First-principles data

Ca2BiSbO6 [R-3] by MACE-MPA-0 (machine-learned potential) → enthalpy of formation -2.22 eV atom⁻¹
tetragonal ordered Al2Sn0.5Si0.5Se [#82] by r2SCAN → lowest ω_opt(Γ) (< 0 if imaginary) 86.68 cm^-1, orientationally averaged electronic relative permittivity εr,∞ 10.00, orientationally averaged refractive index in the long-wavelength limit 3.162
Cu2IrZn [P4/mmm] by r2SCAN → average volume per atom 12.6 Å3/atom
Mg2PtSn [P63/mmc] by HISS → D(E) averaged from about 0.2 eV below to about 0.2 eV above EF 0.150 states/eV per atom
rhombohedral ordered Mg0.25Cd0.5Zn0.25Se [#160] by LDA → average volume per atom 25.4 Å3/atom
BaRh2GaAs [I4mm], +0.5% biaxial strain in the (100) plane by LAK → D(E) averaged from about 0.2 eV below to about 0.2 eV above EF 0.256 states/eV per atom
cubic Pd7Ga [#225], cell parameters taken from Pd7Sn by PBEsol → lowest ω_opt(Γ) (< 0 if imaginary) 52.49 cm^-1, λep 0.327, conduction-electron mean free path at room temperature 4.729 nm
triclinic Sb2SnSe5 [#1], -1.6% equibiaxial strain in (001) by LDA → calculated energy gap 1.06 eV
CsNaPdO2 [C2/m] by PBEsol+DMFT → calculated energy gap 1.90 eV
cubic CaPdF6 [#225], ε_biax = +3% in the (111) plane, all other strains zero by r2SCAN (remark: without LO-TO splitting) → maximum zone-center phonon frequency (no LO-TO splitting) 592 cm^-1
rhombohedral YSc3GaN5 [#160] by r2SCAN → lowest ω_opt(Γ) (< 0 if imaginary) 86.51 cm^-1
tetragonal Bi2O2Se (bismuth oxyselenide) [#139], +1.5% [001] uniaxial strain by PET-MAD-S 1.6 (machine-learned potential) → average volume per atom 18.7 Å3/atom [experiment: unstrained Bi2O2Se (I4/mmm): volume 18.49 Å³/atom (diffraction)]
orthorhombic ordered Ga1.5Al0.5NP [#35] by PET-OMAD-S (machine-learned potential) → lowest ω_opt(Γ) (< 0 if imaginary) 123.4 cm^-1
hexagonal YSH [#194] by PBEsol → calculated energy gap 1.81 eV
orthorhombic RhAgCu2 [#25] by mBEEF → enthalpy of formation 0.20 eV atom⁻¹
orthorhombic Ni5Pb [#65], cell parameters taken from Ni5Ge by PBEsol → D(E) averaged from about 0.2 eV below to about 0.2 eV above EF 1.222 states/eV per atom